Simulation summary

At the PBEsol level, PbCdSe₂ [R3̄m] shows a heat of formation of -0.50 eV atom⁻¹.

At the PBE level, Ba₂ZrPbO₆ [P4/mmm] shows a heat of formation of -2.49 eV atom⁻¹.

In the lab, GaN (P63mc) shows a formation enthalpy of -100 kJ/mol. According to PBE+D3, rock-salt GaN [Fm-3m] has a heat of formation of -0.12 eV atom⁻¹.

According to PW91, Ba₂CoMoO₆ [P4/mmm] (remark: doubtful: it includes the strain energy of another functional's geometry) has a heat of formation of -2.29 eV atom⁻¹.

At the MACE-MPA-0 (machine-learned potential) level, MoSiC₂ [R3m] shows a heat of formation of 0.14 eV atom⁻¹.

According to BLYP, TaSbO₅ [Pm] (remark: doubtful: it includes the strain energy of another functional's geometry) has a heat of formation of -1.89 eV atom⁻¹.

At the PBE level, Mo₂SiN [P4/mmm] shows a heat of formation of 0.52 eV atom⁻¹.

According to r2SCAN, ZrMoN₂ [P6̄m2] has a heat of formation of -1.07 eV atom⁻¹.

According to LDA, RuCo2PtAl4 [Cmmm] (remark: doubtful: it includes the strain energy of another functional's geometry) has a heat of formation of -0.77 eV atom⁻¹.

According to PBE, Sn₂HfTiO₆ [I4mm] (remark: doubtful: it includes the strain energy of another functional's geometry) has a heat of formation of -2.37 eV atom⁻¹.

At the PBE level, PdAu₃Sn [P3m1] shows a heat of formation of -0.12 eV atom⁻¹.

According to PBE+D3(BJ), W₃TaSe₃Te₅ [Pm] has a heat of formation of -0.29 eV atom⁻¹.

At the MS2 level, CdGaS2Cl [P2/m] (remark: doubtful: it includes the strain energy of another functional's geometry) shows a heat of formation of -0.58 eV atom⁻¹.

At the PET-OMat-S (machine-learned potential) level, NaLiTe₂ [P6₃/mmc] shows a heat of formation of -0.69 eV atom⁻¹.

According to r2SCAN, Co3Pd [Pmmm] (remark: doubtful: it includes the strain energy of another functional's geometry) has a heat of formation of 0.04 eV atom⁻¹.

According to LDA, Cd₃Zn₃S₅Te [P3m1] (remark: doubtful: it includes the strain energy of another functional's geometry) has a heat of formation of -0.67 eV atom⁻¹.